Formula, Space group, Functional, Remark, Volume [Å³ per atom], lab value
Cu12Sb4S13, I-43m, r2SCAN, -, 18.9, "volume 19.00 Å³/atom (295 K, diffraction)"
AuBe5-type ZrNi5, -, vdW-DF3-opt2, -, 12.3, -
rock-salt tantalum(IV) carbide, -, AM05, -, 10.9, volume 11.04 Å³/atom (diffraction)
orthorhombic Ag8GeS6, Pna2_1, OFR2, it relaxed far from the starting structure, 19.5, volume 19.99 Å³/atom (diffraction)